r2SCAN+rVV10 gives silver aluminate [Pna21, No. 33] an electron density-of-states effective mass of 0.39 m_0, a density of states effective mass of holes mdh of 5.21 m_0, a minimum energy separation to the next conduction band for states near the CBM of 3.35 eV, an electron effective mass in the lightest direction of 0.34 m_0, an electron effective mass in the heaviest direction of 0.47 m_0 and an energy separation between the CBM and the opposite-spin conduction band edge of 0.00 eV.

r2SCAN+U predicts that Ni5 O8 [C2/m, No. 12] has a bulk modulus of 170 GPa.

DFT-PBEsol gives LiCu2Si [Fm-3m] a logarithmic average phonon frequency ω_log of 19.4 meV and a λ⟨ω²⟩ of 188 meV².

DFT-PBEsol gives Cd4 In1 O5 [I4/m, No. 87] a net magnetization of 0.00 Bohr magnetons per atom.

DFT-r2SCAN predicts that L10 PdCd has a mean atomic volume of 16.9 Å³/atom. In the lab, PdCd (P4/mmm) shows a volume of 16.64 Å³/atom (diffraction).

HSE06+D3 predicts that As1 Ga1 In2 S3 [P3m1, No. 156] has a computed Eg^dir of 1.60 eV, a computed electronic band gap Eg with SOC included of 1.49 eV, a mass density of 4.89 g/cm^3 and an energy relative to competing phases of 22 meV/atom.

r2SCAN+rVV10 predicts that Pd1 Se6 V2 [C2/m, No. 12] has a bulk modulus of 43 GPa.

DFT-r2SCAN gives O6 Pb1 Sr1 Ti2 [Fm-3m, No. 225] a computed band-gap energy of 2.31 eV. In the lab, Pb0.5Sr0.5TiO3 (alloy) shows an optical gap of 3.55 eV (film).

DFT-r2SCAN predicts that HfTi3Ir4GeSb3 [P-4m2] has a mass density of 11.01 g/cm^3, an energy relative to competing phases of 41 meV/atom, an E_coh per atom of 5.92 eV/atom and an electronic DOS g(EF) of 0.71 per eV per atom.

Boltzmann equation in PET-MAD, on a structure that the potential relaxed and DFT didn't predicts that Be1 Mo3 O8 Os1 [P63mc, No. 186] (temperature: 300) has a mean LTC at 300 K (phonon Boltzmann equation, machine-learned force field) of 10.91 W m⁻¹ K⁻¹, a lattice contribution to the thermal conductivity at 300 K, maximum over all directions (Boltzmann transport, machine-learnt potential) of 11.80 W m⁻¹ K⁻¹, a lattice contribution to the thermal conductivity at 300 K, minimized over direction (Boltzmann equation, ML interatomic potential) of 9.15 W m⁻¹ K⁻¹, a κL,max/κL,min at 300 K (MLIP, BTE) of 1.29, an average isotopically pure lattice thermal conductivity at 300 K (BTE, machine-learning potential) of 11.25 W m⁻¹ K⁻¹ and a MLIP-BTE average phonon linewidth normalized by frequency at 300 K of 0.72 %.

HSE06, on the structure from r2SCAN, of the electrons alone, at long wavelengths predicts that Ge1 Mg1 N4 Ti1 Zn1 [I-4, No. 82] has a Δn (HSE06) of 0.019 and a n_HSE06 of 2.355.

DD-r2SCANH with spin-orbit coupling predicts that Bi2 Cl1 O4 Y1 [P4/mmm, No. 123] has an energy by which the lowest direct gap exceeds the band gap with the DD-r2SCANH functional of 0.37 eV.

r2SCAN, intrinsic part, bands filled at 300 K predicts that Cu7 Ni2 Te12 [P-31m, No. 162] (remark: two meshes differ by 15) has a r2SCAN spin Hall conductivity with spin polarization parallel to the spin current of 26 ħ/e S/cm.

r2SCANh gives Ga4 Ge1 Se4 [I-4, No. 82] a computed Eg^dir of 2.22 eV, a computed electronic band gap Eg with SOC included of 2.10 eV, a mass density of 5.04 g/cm^3 and an energy relative to competing phases of 21 meV/atom.

r2SCAN+rVV10 gives a (01-12) slab of Ag3 Au3 Ta2 Te8 [R3m, No. 160] a surface energy per unit area of 0.44 J/m^2.

DFT-r2SCAN predicts that Cu3 S2 Tl1 [P-3m1, No. 164] (temperature: 300) has a lattice thermal conductivity along the c axis at 300 K (BTE, r2SCAN) of 0.44 W m⁻¹ K⁻¹.

Ziman's formula (on r2SCAN's electron-phonon coupling, with PBEsol's spin-orbit correction) gives Mo3 Re3 Tc2 Zr4 [R-3m, No. 166] a temperature coefficient of the phonon-limited resistivity at 300 K (r2SCAN, with any spin-orbit correction) of 0.359 % per K.

DFT-r2SCAN gives Ba1 Pb2 [P-3m1, No. 164] a net magnetization of 0.00 Bohr magnetons per atom.

DFT-PBEsol gives Au2 In1 Pt2 Sn1 Th2 [P-3m1, No. 164] a bulk modulus of 132 GPa.

r2SCAN+rVV10 predicts that Ge2 P2 Sr3 [P21/m, No. 11] has a bulk modulus of 38 GPa.

DFT-HSE06 gives InAl4N5 [Cmc21] a formation enthalpy of -1.17 eV/atom.

r2SCAN, for the best-conducting or the mean polarisation predicts that In2Bi3 [I-43d] has an energy of the first plasmon for the polarisation of highest conductivity or averaged over polarisations of 12.64 eV.

DFT-r2SCAN predicts that C3 Li1 N15 Na8 [Pm-3m, No. 221] has a bulk modulus of 39 GPa.

Boltzmann transport with scattering in proportion to the density of states (r2SCAN's bands fitted to HSE06's, with spin-orbit coupling) gives Au1 In1 Te4 Zn2 [I-42m, No. 121] (temperature: 600, bands: hse06, doping: 19) a Seebeck coefficient at 600 K and an electron concentration of 10¹⁹ cm⁻³ (scattering rate proportional to the DOS) of -48 μV/K and a p-type Seebeck coefficient S (10¹⁹ cm⁻³, 600 K, DOS-proportional scattering) of 226 μV/K.